Simulation summary

Formula	Symmetry	observed	Method	Remark	Result
kalsilite (KAlSiO<sub>4</sub>)	P6<sub>3</sub>	bulk modulus 58.6 GPa (powder, synchrotron X-ray diffraction to 6.1 GPa at room temperature)	r2SCAN meta-GGA	-	bulk modulus B 65 GPa
GdPdGa2	Cmcm	-	DFT (PBE)	-	E<sub>f</sub> -0.79 eV atom⁻¹
rhombohedral TmOF	-	-	DFT (PBEsol)	4f moments left out	magnetic moment 0.00 μ_B/atom
CoBr2	P-3m1	formation enthalpy -52.8 kcal/mol (298 K)	r²SCAN+U+rVV10	-	E<sub>f</sub> -0.68 eV atom⁻¹
SnTe2S6	R-3	-	r²SCAN+rVV10	-	average volume per atom 25.8 A^3/atom
orthorhombic chromium(II,III) oxide	Immm	-	r²SCAN+U	-	calculated E<sub>gap</sub> 0.00 eV
triclinic TiCCl<sub>4</sub>F<sub>4</sub>	P-1	-	r²SCAN+rVV10	-	average volume per atom 19.9 A^3/atom
orthorhombic SrZr<sub>2</sub>SnS<sub>6</sub>	Pmn2<sub>1</sub>	-	r2SCAN meta-GGA	-	average volume per atom 23.4 A^3/atom